rutile tantalum(IV) oxide [P4_2/mnm]; SevenNet-0 (machine-learned potential); V/N: 12 Å³ per atom; vs experimental value: TaO2 (I41/a): volume 11.31 Å³/atom (diffraction)
PbMnI4 [R-3m], on the lattice of PbCdI4; PBE+D3(BJ); lowest optical phonon frequency at Γ (imaginary shown as negative): 14.55 1/cm
Pb2RuTaO6 [P4/mmm], uniaxially strained by -1% along [001]; GGA-PBEsol; net spin moment: 0.1 μ_B/atom
barium zinc fluoride [R-3m], at 15 GPa; GGA-PBEsol; crystal density: 6.388 g/cc; average nearest-neighbour interatomic distance: 2.122 Å; min. Ba–1NN distance: 2.463 Å; longest Ba–neighbour distance in the first coordination sphere: 2.878 Å; volumetric strain: -18.54 %
ScPbAsBr2 [P-6m2]; HSE06; theoretical E_gap: 1.6 eV
TiSnSe4 [P2/m]; PET-MAD-S 1.6 (machine-learned potential) (remark: doubtful: it includes the strain energy of another functional's geometry); E_f: -0.8 eV/atom
CaLaSn6 [P4/mmm], -2% biaxial strain parallel to (110); PET-OMAD-S (machine-learned potential); V/N: 26 Å³ per atom
caesium aluminium molybdate [P-3m1], at 1.5 GPa; GLLB-SC; theoretical minimum direct band gap: 6.155 eV